Benchmark for Ca3Cu3(PO4)4 (P21/c)

Curie temperature
- measured: 0.8 K (3D ordering of ferrimagnetic chains with net moment)
- calculated, r2SCAN+U: 2.9 K

Volume
- measured: 12.26 Å³/atom (diffraction)
- calculated, r2SCAN: 12.23 Å³/atom
- calculated, r2SCAN+U: 12.26 Å³/atom